HSE gives TiLaRbSe4 [No. 11] a calculated VBM–CBM gap of 2.53 eV. HSE gives ZnAsF5 [C2/c] a calculated VBM–CBM gap of 6.53 eV. HSE predicts that ZnPt6Rh2 [No. 12] has a calculated VBM–CBM gap of 0.00 eV. HSE predicts that ZrSrCl6 [No. 148] has a calculated VBM–CBM gap of 4.93 eV. HSE gives PuHgRbS3 [No. 63] a calculated VBM–CBM gap of 1.95 eV. GW (G₀W₀@r²SCAN) gives Ti2GeO6 [No. 136] a calculated VBM–CBM gap of 3.12 eV. HSE gives Ca2InRuO6 [C2/m] a calculated VBM–CBM gap of 2.42 eV. In the lab, Ba2YTaO6 (Fm-3m) shows a band gap of 4.6 eV (powder, diffuse reflectance). HSE predicts that Ba2YTaO6 [Fm-3m] has a calculated VBM–CBM gap of 4.98 eV. HSE predicts that PaDyS4 [No. 10] (remark: 4f levels left out) has a calculated VBM–CBM gap of 2.39 eV. HSE gives MnHg2Cs2Cl4 [No. 139] a calculated VBM–CBM gap of 2.33 eV. HSE gives Pb2LiB5O10 [No. 11] a calculated VBM–CBM gap of 4.76 eV. HSE gives LiAlSiO4·H2O [No. 33] a calculated VBM–CBM gap of 6.69 eV. HSE predicts that SnCuLaS3 [No. 62] has a calculated VBM–CBM gap of 1.71 eV. HSE gives Mn2F7 [No. 15] a calculated VBM–CBM gap of 0.57 eV. HSE gives Sr2K4SiP4 [No. 9] a calculated VBM–CBM gap of 1.50 eV. HSE gives VLi2NaBr6 [No. 146] a calculated VBM–CBM gap of 2.55 eV. r²SCAN gives Ir2Mg5 [No. 194] a calculated VBM–CBM gap of 0.00 eV. HSE gives ErBr3 [No. 12] (remark: 4f levels left out) a calculated VBM–CBM gap of 4.92 eV. HSE gives Cu12Ba4Rb6Se13 [No. 204] a calculated VBM–CBM gap of 1.79 eV. r²SCAN gives ZnNi3La4 [No. 25] a calculated VBM–CBM gap of 0.00 eV. HSE gives C22H4F8O2 [No. 2] a calculated VBM–CBM gap of 2.54 eV. HSE gives Ti2S3 [No. 11] a calculated VBM–CBM gap of 0.00 eV. r²SCAN predicts that Al4Au3Ba2Si [No. 115] has a calculated VBM–CBM gap of 0.00 eV. HSE predicts that HoSI [No. 59] (remark: 4f levels left out) has a calculated VBM–CBM gap of 3.47 eV. r²SCAN+rVV10 predicts that Zr2MgRb2Te6 [No. 12] has a calculated VBM–CBM gap of 0.70 eV. When V2Cu2O7 (C2/c) is measured, the optical gap is 1.91 eV (at 0.11 GPa, at room temperature, by optical absorption, on a single crystal). HSE gives β-V2Cu2O7 [No. 15] a calculated VBM–CBM gap of 3.57 eV. HSE predicts that Cs2CeGdS4 [P-3m1] has a calculated VBM–CBM gap of 2.76 eV. HSE predicts that RbSiS3 [No. 2] has a calculated VBM–CBM gap of 3.27 eV. Experimentally, SrIrO3 (Pnma) has a band gap of 0 eV (a metal, no gap). HSE gives SrIrO3 [C2/c] a calculated VBM–CBM gap of 0.43 eV. r²SCAN gives WCoLa3O6S3 [No. 176] a calculated VBM–CBM gap of 1.27 eV. r²SCAN predicts that Fe9Mo2Nb [No. 166] has a calculated VBM–CBM gap of 0.00 eV. r²SCAN+rVV10 gives Ba5P4 [No. 62] a calculated VBM–CBM gap of 1.16 eV.